Simulation summary

VFe5Co4 (space group P4/mmm) by GGA-PBEsol (remark: doubtful) => net moment 1.78 μB per atom
BaVS3 (space group P63/mmc) by GGA-PBEsol => net moment 0.13 μB per atom
Co2Cu2InTl (space group P-6m2) by AM05 => net moment 0.40 μB per atom
Ba2Mn2O5 (space group Ima2) by PBE+U => net moment 0.89 μB per atom
FeNiSbI (space group P3m1), on the lattice of FeNiSbBr by GGA-PBEsol => net moment 0.22 μB per atom
IrRhCo2 (space group R-3m), +2.25% shear strain between [0001] and [1-100] by GGA-PBE => net moment 0.90 μB per atom
CrCoBr4 (space group Cmmm), at 6 GPa by r²SCAN => net moment 0.17 μB per atom
MnS2 (space group Fd-3m) by rev-vdW-DF2 => net moment 0.95 μB per atom
CaZrV2O8 (space group I-4m2) by PBE+U => net moment 0.00 μB per atom
Fe2PtPd3Ni2 (space group Amm2) by vdW-DF2 => net moment 1.15 μB per atom
MoReTe4 (space group P-6m2) by LDA (VWN) => net moment 0.00 μB per atom
MnFe3Ge8 (space group C222) by r²SCAN => net moment 0.47 μB per atom
Nb2TiVO8 (space group Cm), +1.5% uniaxial strain along [001] by DFT-LDA => net moment 0.19 μB per atom
TiMo2AlCo8 (space group P3m1) by rev-vdW-DF2 => net moment 0.32 μB per atom
MnCo2Ge (space group Fm-3m) by GGA-PBE => net moment 1.25 μB per atom [observed: saturation moment per atom 1.28 μB]
Sr3Ru2SnO9 (space group Cmmm), +0.75% biaxial strain in the (001) plane by GGA-PBE => net moment 0.28 μB per atom
NiFeSe2 (space group P-4m2) by DFT-LDA (remark: not the ground state) => net moment 0.31 μB per atom
Fe6SiO8 (space group P6_3mc) by r²SCAN => net moment 0.00 μB per atom
MgMn3V4O12 (space group Im-3) by GGA-PBE => net moment 0.95 μB per atom
BaYMn2O5 (space group P4/mmm), +2.4% uniaxial strain along [001] by BLYP (remark: not the ground state) => net moment 0.89 μB per atom [observed: unstrained BaYMn2O5 (P4/nmm): saturation moment per atom 0.1056 μB (powder, magnetization)]
Mo4AlS8 (space group F-43m) by r²SCAN => net moment 0.08 μB per atom
ordered CoTiSi0.5Ge0.5 (space group P-6m2) by DFT-LDA => net moment 0.34 μB per atom
CdCo2SnO6 (space group R3), on the lattice of CdTi2SnO6 by PBEsol+U => net moment 0.57 μB per atom
NiPt (space group P3m1), -0.8% biaxial strain in the (11-20) plane by GGA-PBE => net moment 0.49 μB per atom [observed: unstrained NiPt (disordered, Fm-3m): saturation moment per atom 0.25 μB (disordered, vibrating sample magnetometer)]